β-AuSe (space group C2/m), +0.5% uniaxial strain along [001] by HSE06+D3(BJ) → mean atomic volume 22.2 Å^3/atom; vs experimental value: unstrained AuSe (C2/m): volume = 23.02 Å³/atom (diffraction)
BaPb<sub>3</sub>S<sub>4</sub> (space group Cmmm, orthorhombic), uniaxially strained by -0.8% along [010] by r2SCAN (remark: without LO-TO splitting) → highest phonon wavenumber at q = 0 (without LO–TO splitting) 254 cm^-1
TiCuSiP (space group P4/nmm) by LDA → mean atomic volume 13.0 Å^3/atom
AsBaMn<sub>2</sub>P (space group I4mm, tetragonal) by PBEsol → mean atomic volume 18.5 Å^3/atom
Ge<sub>3</sub>NiPd<sub>2</sub>Ti<sub>3</sub> (space group Amm2, orthorhombic), uniaxially strained by +1.5% along [100] by PBEsol → DOS near E<sub>F</sub> (about ±0.2 eV) 0.582 states/eV per atom, ΔE vs. the undeformed cell 1.511 meV/atom, longitudinal stress in uniaxial tension (+) or compression (−) 2.099 GPa
Al<sub>3</sub>GeO<sub>8</sub>Sc (space group Cm, monoclinic) by r2SCAN → relative permittivity ε<sub>r</sub> (electronic contribution, averaged over directions) 3.263, directionally averaged long-wavelength refractive index 1.806
InSTe (space group Cmcm, orthorhombic), under 3 GPa by HSE06 (remark: without LO-TO splitting) → highest phonon wavenumber at q = 0 (without LO–TO splitting) 263 cm^-1
Sc2Se3 (space group R-3) by PET-OMat-S (machine-learned potential) → ΔH<sub>f</sub> -1.69 eV/atom